* hexagonal boron nitride, under biaxial strain of +2% in the (0001) plane, other dimensions fixed: GFN1-xTB (tight binding) (remark: without LO-TO splitting) highest Γ-point phonon frequency 1140 cm-1; vs experimental value: unstrained BN (hexagonal layered (h-BN), P63/mmc): highest zone-centre phonon 1365 cm⁻¹ (powder, Raman spectroscopy)
* bismuth tellurium iodide [P63mc, no. 186]: r2SCAN+D3(BJ) crystal density 6.636 g/cm3, mean distance to the closest neighbouring atom 3.118 Å, lattice parameter a 4.360 Å, lattice constant c 14.09 Å, average of the 3 shortest interatomic distances from the I site 3.278 Å; vs experimental value: BiTeI (P3m1): density 6.91 g/cm³ (experimental density)